Computed values

[DFT-PBE] Hf2Zr3S7Se3 in P3m1, biaxial ε∥ = +1.5%, (0001) plane: calculated band gap = 0.60 eV
[DFT (r2SCAN)] h-BN, P = 1 GPa: calculated band gap = 3.96 eV; vs experimental value: BN (hexagonal, P63/mmc) at ambient pressure: band gap = 6.4 eV (approximate)
[DFT-PBE] GeSi2N4 in Imma, biaxial ε∥ = +1.6%, (001) plane: calculated band gap = 1.88 eV
[HSE06@PBE] ordered Hf0.5Zr0.5Se2 in P2_1/m, [100] axis strained by -3%, remaining dimensions unchanged: calculated band gap = 1.42 eV
[SCAN] GaPb3 in P6_3/mmc, +3% biaxial (0001) strain at constant perpendicular cell length: calculated band gap = 0.00 eV
[HSE06@PBE] ZrSnO4 in Pc: calculated band gap = 4.47 eV
[HSE06@PBE] In2GaSe3 in C2/m, -4.5% biaxial (001) strain at constant perpendicular cell length: calculated band gap = 1.56 eV
[GW (G₀W₀@PBE)] PbLaAlO4 in I4mm: calculated band gap = 4.18 eV
[WC] ScNbO4 in P-4m2, in the unit cell of AlNbO4: calculated band gap = 1.84 eV; vs experimental value: ScNbO4 (P2/c): optical gap = 4.8 eV (from a fit with excitons, not a Tauc plot, at room temperature, by diffuse reflectance, on a powder)
[hybrid DFT (HSE06)] NbSnS4 in P2/m: calculated band gap = 0.00 eV
[DFT (LDA)] Ca2HgSb in Fm-3m: calculated band gap = 0.00 eV
[HSE06@PBE] LiNbO3 in C2/m, uniaxial strain ∥ [100]: +1.6%: calculated band gap = 5.66 eV; vs experimental value: unstrained LiNbO3 (R3c): band gap = 4.0 eV (approximate value)
[PBE+D3(BJ)] ordered Mg0.5Zn0.5O in P3m1, P = 2.5 GPa: calculated band gap = 1.54 eV; vs experimental value: Mg0.5Zn0.5O (alloy): band gap = 4.5 eV (film)
[SCAN] Sr2SnNbO6 in P4/mmm: calculated band gap = 0.00 eV
[RPBE] BiSn in Fm-3m, uniaxial strain ∥ [110]: +2%: calculated band gap = 0.00 eV
[PBEsol+D3] rock-salt AgCl in Fm-3m, uniaxial strain ∥ [110]: +0.75%: calculated band gap = 0.69 eV; vs experimental value: unstrained AgCl (rock-salt, Fm-3m): band gap = 3.2 eV (300 K, indirect)
[optB86b-vdW] C11b MoSi2: calculated band gap = 0.00 eV
[DFT-PBEsol] Fe3CoNi8 in P2/m, uniaxial strain ∥ [001]: +2.25%: calculated band gap = 0.00 eV
[DFT (LDA)] FeIr2NbO8 in Imm2: calculated band gap = 0.00 eV
[PBE0@PBE] YLuO3 in P3m1: calculated band gap = 6.61 eV
[HSE06@PBE] Mg3ZnSe4 in Cmmm: calculated band gap = 1.21 eV
[HSE06@PBE] CaZrO3 in P4mm: calculated band gap = 5.14 eV
[DFT (r2SCAN)] MgSiAs2O8 in Amm2: calculated band gap = 2.89 eV
[hybrid DFT (HSE06)] In2AlAs2Sb in Imm2: calculated band gap = 0.69 eV